tantalum niobium telluride TaNb2Te6 (space group C2/m) / r²SCAN+rVV10 / mean atomic volume 26.6 A^3/atom
Ba16Hf7RuO32 (space group P4/mmm) / DFT (PBEsol) / mean atomic volume 16.2 A^3/atom
barium nickel silicide BaNi3Si2 (space group P6_3/mmc) / r2SCAN meta-GGA / mean atomic volume 16.8 A^3/atom
Pb4GeTeS4 (space group R3m) / r²SCAN+rVV10 / mean atomic volume 26.4 A^3/atom
CoSc16Ge15O56 (space group R-3m) / r2SCAN meta-GGA / mean atomic volume 10.1 A^3/atom
Li-Rh-Ga compound Li2RhGa (space group F-43m) / DFT (PBEsol) / mean atomic volume 12.9 A^3/atom; vs measured: volume 13.72 Å³/atom (diffraction)
RhAl15Ge16O48 (space group P312) / r2SCAN meta-GGA / mean atomic volume 11.7 A^3/atom
Mn2Sn3O8 (space group P63mc) / r²SCAN+U / mean atomic volume 12.8 A^3/atom